Simulation summary

Formula & Symmetry & Case & observed & Method & Remark & Result \\
\hline
BiSI & P3m1 & - & BiSI (Pnma): highest zone-centre phonon = 284 cm⁻¹ (film, Raman) & HSE06+D3 & without LO-TO splitting & highest Γ-point phonon frequency 243 cm⁻¹ \\
NiSbY & #194 & - & - & PET-OMat-S (machine-learned potential) & - & bulk elastic modulus 88 GPa \\
AgNb8Pd3 & #12 & - & - & PBEsol & - & density of states N(E) averaged over approximately EF ± 0.4 eV 0.709 states/eV per atom; Voigt–Reuss–Hill shear modulus 72.48 GPa; aggregate Young's modulus Y (VRH) 193.4 GPa; highest zone-center phonon frequency of the computed cell 247.1 cm⁻¹; mixing energy relative to Nb2Pd and Nb2Ag in the Fmmm structure -0.471 meV atom⁻¹; isotropic Poisson ratio (VRH) 0.334 \\
HfZn2Zr & #123 & - & - & PBEsol & - & cell volume per atom 17.6 A^3/atom \\
S3SeTiZr & #8 & - & - & HSE06+D3(BJ) & - & formation energy per atom -1.63 eV atom⁻¹ \\
ZrAl3-type InPd3 & #139 & under biaxial strain of +2% in the (100) plane & - & PET-MAD-S 1.6 (machine-learned potential) & - & lowest Γ-point phonon frequency excluding acoustic modes (imaginary reported as negative) 79.05 cm⁻¹ \\
AlBCu2Se4 & #82 & under uniaxial strain of +3% in the [001] direction & - & HSEsol & - & calculated direct band gap 2.669 eV; E_strain 3.882 meV atom⁻¹; uniaxial stress (+ tensile, − compressive) 2.284 GPa \\
S2SeSn5Te2 & #12 & in the Pb5S2SeTe2 lattice & - & HSE06 & - & calculated E_gap 0.29 eV \\
sulfur mononitride (NS) & #14 & under an applied pressure of 3 GPa & - & HSE06+D3 & - & cell volume per atom 15.1 A^3/atom \\
AuIn2Zr & #123 & - & - & HSE06 & - & calculated E_gap 0.00 eV \\
elpasolite AlH6K2Li & - & under biaxial strain of -0.8% in the (001) plane & - & WC & - & E_strain 0.376 meV atom⁻¹; average in-plane stress (tensile positive) -0.526 GPa \\
Cu4PtSr & #187 & - & - & r2SCAN & - & formation energy per atom -0.26 eV atom⁻¹ \\
calcium ferrite-type strontium indate & - & - & static permittivity = 12.3 (polycrystal, 96.5% dense, microwave dielectric measurement) & r2SCAN & - & static dielectric constant 13.3 \\
θ-alumina & - & under biaxial strain of -1% in the (001) plane & unstrained Al2O3 (corundum, R-3c): static permittivity = 9.9 & r2SCAN & - & static dielectric constant 8.2 \\
In2N & #186 & - & - & r2SCAN & without LO-TO splitting & highest Γ-point phonon frequency 306 cm⁻¹ \\
Al2As3In2Sb & #25 & - & - & r2SCAN & - & cell volume per atom 27.1 A^3/atom \\
GeN4Sc2Zn & #82 & - & - & PBEsol & - & lowest Γ-point phonon frequency excluding acoustic modes (imaginary reported as negative) 172.0 cm⁻¹; average high-frequency dielectric constant 6.664; static refractive index n(0) averaged over directions 2.582; Δn (ne − no) -0.006 \\
Au2BiGe2Sb & #6 & under uniaxial strain of +0.5% in the [001] direction & - & PBEsol & - & density of states N(E) averaged over approximately EF ± 0.2 eV 0.442 states/eV per atom \\
NbS4Y & #13 & - & - & vdW-DF2 & doubtful: it includes the strain energy of another functional's geometry & formation energy per atom -1.57 eV atom⁻¹ \\
Ag3La2Pt4Zn & #21 & under biaxial strain of +2% in the (100) plane & - & optB86b-vdW & - & density of states N(E) averaged over approximately EF ± 0.2 eV 0.360 states/eV per atom \\
half-Heusler lithium zinc phosphide & - & - & a = 5.756 Å (powder) & PBEsol & - & theoretical density 3.756 g cm⁻³; mean nearest-neighbour distance 2.457 Å; cell length a 5.674 Å; average nearest-neighbor distance at the 8-coordinate P site 2.457 Å \\
IrSn2 & #225 & - & - & LDA (VWN) & - & density of states N(E) averaged over approximately EF ± 0.4 eV 0.450 states/eV per atom \\
RhPd & P4/mmm & - & - & r2SCAN & - & in-plane ρλ product 4.276 10⁻¹⁶ Ω m²; ρλ figure of merit for c-axis transport 3.841 10⁻¹⁶ Ω m² \\
CdMn2O6Sn & #146 & - & - & PBEsol & - & largest atomic spin magnetic moment 3.816 μB \\
Ti2Nb4N3 & Cm & - & - & PBEsol & - & lowest Γ-point phonon frequency excluding acoustic modes (imaginary reported as negative) 158.1 cm⁻¹; EPC constant λ 0.286; electron MFP at 300 K 6.832 nm \\
Pt2Se3Te & #156 & under uniaxial strain of +1% in the [1-100] direction & - & r2SCAN+D3(BJ) & without LO-TO splitting & highest Γ-point phonon frequency 221 cm⁻¹ \\
BiGaO3 & #8 & - & - & PBEsol & - & lowest Γ-point phonon frequency excluding acoustic modes (imaginary reported as negative) 73.22 cm⁻¹; average high-frequency dielectric constant 5.697; static refractive index n(0) averaged over directions 2.387 \\
KS2Y & #166 & under biaxial strain of -1% in the (11-20) plane & unstrained KS2Y (R-3m): volume = 25.54 Å³/atom (293 K, diffraction) & WC & - & cell volume per atom 24.8 A^3/atom \\
Mo2P4TaTi & #38 & - & - & PBEsol & - & room-temperature resistivity 29.3 μΩ-cm \\
Au2BaMg2 & #139 & - & - & PET-MAD-S 1.6 (machine-learned potential) & - & lowest Γ-point phonon frequency excluding acoustic modes (imaginary reported as negative) 69.81 cm⁻¹ \\
SiV2 & #140 & - & - & HSE03 & - & c33 355.7 GPa; c44 101.7 GPa; isotropic Poisson ratio (VRH) 0.295; speed of sound (longitudinal, polycrystalline) 7.788 km/s; S-wave velocity of the polycrystalline material 4.202 km/s; elastic-constant Debye temperature TD 594.5 K \\
Ni2PtSi4 & #166 & under an applied pressure of 3 GPa & - & PBEsol & - & calculated E_gap 0.00 eV \\